## Co3IrGa4 in Pmmm
PET-OMat-S (machine-learned potential) results
polycrystalline shear modulus in the Voigt-Reuss-Hill approximation: 57.27 GPa
Young's modulus E in the Hill approximation: 155.3 GPa
maximum zone-centre vibrational frequency of the computational cell: 265.5 cm⁻¹
isotropic Poisson ratio (VRH): 0.355
polycrystalline longitudinal sound velocity: 4.903 km/s
transverse acoustic velocity vT in polycrystalline form: 2.321 km/s

## fergusonite lutetium tantalate in C2/c
SevenNet-l3i5 (machine-learned potential) results
V/N: 12 Å^3/atom
measured: LuTaO4 (P2/c): volume = 11.92 Å³/atom (diffraction)